[HSE06 hybrid DFT] trigonal Hf2V4CN5 (P3m1), in the Hf2Ti4CN5 lattice: average DOS within approximately ±0.4 eV of the Fermi level = 0.430 states/eV per atom
[LDA (VWN)] W3Fe5 (P4/mmm): average DOS within approximately ±0.2 eV of the Fermi level = 0.873 states/eV per atom, spin polarization around the Fermi energy = 4.11 %, largest on-site spin moment = 1.993 μB
[DFT (PBEsol)] orthorhombic ordered CdSe0.75Te0.25 (Pmmm): mean atomic volume = 23.5 Å³/atom
[r²SCAN+D4] tetragonal ZnGa2SiP4 (I-42m): mean atomic volume = 19.4 Å³/atom
[HSE06 hybrid DFT] cubic Ti-Rh-Cu-Ga compound TiRhCuGa (F-43m): K_0 = 177 GPa
[MEAM (force field)] VPd3 (Pm-3m), +2.25% uniaxial strain along [111] (remark: not the ground state): mean atomic volume = 14.6 Å³/atom [experimental value: unstrained VPd3 (I4/mmm): volume = 14.34 Å³/atom (diffraction)]
[DFT (PBEsol)] rhombohedral indium gallium aluminum antimonide InGa5AlSb7 (R3m): K_0 = 50 GPa
[PET-OMat-S (machine-learned potential)] monoclinic ordered Rb0.5Cs0.25K0.25AgSe (C2/m), in the Rb2CsKAg4Te4 lattice (remark: without LO-TO splitting): top zone-centre optical mode = 122 1/cm
[DFT (PBEsol)] cubic magnesium hafnium oxide Mg2HfO4 (Fd-3m), pressurized to 8 GPa: mean atomic volume = 10.8 Å³/atom
[DFT (PBEsol)] orthorhombic BeSnPAs (I212121): K_0 = 72 GPa
[DFT (PBEsol)] rhombohedral ordered Mg0.25Zn0.75S0.5Te0.5 (R3m): conduction-band effective mass = 0.13 m₀
[HSE06 hybrid DFT] orthorhombic zirconium molybdenum platinum silicide Zr3MoPt2Si3 (Amm2): ΔH_f = -1.14 eV atom⁻¹